Simulation summary

| compound | space group | system | functional | remark | result | experiment |
|---|---|---|---|---|---|---|
| rhombohedral ordered Cs0.5Li0.5H | R3m | - | PBEsol+D4 | - | theoretical min. direct gap 2.466 eV | - |
| trigonal GaAl2NP2 | P3m1 | biaxial ε∥ = -1%, (0001) plane | hybrid DFT (HSE06) | doubtful: the cell may not be fully relaxed | theoretical min. direct gap 0.805 eV | - |
| Ca2PF | Pmmn | - | evGW0@r2SCAN | - | theoretical min. direct gap 2.650 eV | - |
| tetradymite-type Bi2Te2Se | R-3m | +3% axial strain in the [1-100] direction | HSE06+D3(BJ) | - | theoretical min. direct gap 0.226 eV; elastic strain energy 5.181 meV/atom; σ (uniaxial, tension positive) 1.836 GPa | Bi2Te2Se (R-3m): band gap = 0.3 eV (n-type) |
| orthorhombic ordered In0.8Ga0.2P0.8As0.2 | Imm2 | - | hybrid DFT (HSE06) | - | theoretical min. direct gap 1.228 eV | - |
| cubic potassium hexafluoroplatinate (K2PtF6) | Fm-3m | - | rSCAN | - | theoretical min. direct gap 3.269 eV | - |
| monoclinic ordered RaSr0.5Ca0.5Br4 | C2/m | - | hybrid DFT (HSE06) | - | theoretical min. direct gap 5.318 eV | - |
| hexagonal InGaBP3 | P63mc | biaxial ε∥ = -2%, (0001) plane | hybrid DFT (HSE06) | - | theoretical min. direct gap 0.769 eV; elastic strain energy 9.237 meV/atom; average in-plane stress (σxx + σyy)/2 (tensile > 0) -4.034 GPa | - |
| YSc2In3S6 | C2/m | - | hybrid DFT (HSE06) | - | theoretical min. direct gap 1.716 eV | - |
| rhombohedral Cs2Rb2CdP2 | R-3m | - | hybrid DFT (HSE06) | - | theoretical min. direct gap 1.522 eV | - |
| α-cristobalite SiO2 | P41212 | - | r2SCAN-L | - | theoretical min. direct gap 5.990 eV | SiO2 (P42/mnm): optical gap = 8.75 eV (single crystal, 290 K, optical absorption threshold) |
| hexagonal elemental fluorine (F) | P63/m | - | DFT-LDA | - | theoretical min. direct gap 2.316 eV | - |
| monoclinic Al4NP2As | Pm | at the lattice parameters of Ga4NP2As | r2SCANh | - | theoretical min. direct gap 0.707 eV | - |
| tetragonal AgZnAsO4 | I-4 | +1.5% (001) biaxial strain, out-of-plane dimension fixed | HISS | - | theoretical min. direct gap 4.404 eV | - |
| rhombohedral Ge4SF6 | R3 | under 6 GPa | rVV10 | doubtful: it relaxed to a cell whose proportions differ from the given one's by over 8% | theoretical min. direct gap 2.841 eV | - |
| AlPSiS | P3m1 | - | HSE06+D3(BJ) | - | theoretical min. direct gap 2.691 eV; harmonic average of the effective mass of holes over crystal directions 0.445 m_e | - |
| monoclinic NaTaOCl4 | C2 | biaxial ε∥ = -2.4%, (100) plane | HSE06+D3(BJ) | - | theoretical min. direct gap 4.055 eV; elastic strain energy 10.46 meV/atom; average in-plane stress (σxx + σyy)/2 (tensile > 0) -3.835 GPa | - |
| cubic SrCaAgAs | F-43m | - | hybrid DFT (HSE06) | - | theoretical min. direct gap 0.253 eV | - |
| rhombohedral ordered Mg0.4Cd0.4Hg0.2Te | R3m | biaxial ε∥ = -3.6%, (0001) plane | HSEsol+SOC | - | theoretical min. direct gap 1.035 eV; elastic strain energy 21.08 meV/atom; average in-plane stress (σxx + σyy)/2 (tensile > 0) -2.855 GPa | - |
| tetragonal Cu2CaSiSe4 | I-42m | - | SCAN | - | theoretical min. direct gap 1.549 eV | - |
| tetragonal argentic oxide | - | - | hybrid DFT (HSE06) | - | theoretical min. direct gap 1.108 eV | - |
| rhombohedral Li6As2O6SeS | R3 | - | hybrid DFT (HSE06) | - | theoretical min. direct gap 3.384 eV; harmonic average of the effective mass of holes over crystal directions 1.812 m_e | - |
| tetragonal zinc aluminum sulfide (ZnAl2S4) | P-42m | at the lattice parameters of ZnAl2Se4 | PBEsol+D3 | - | theoretical min. direct gap 2.049 eV | - |
| RbIF2 | P63/mmc | - | DD-r2SCANH+SOC | - | theoretical min. direct gap 5.535 eV | - |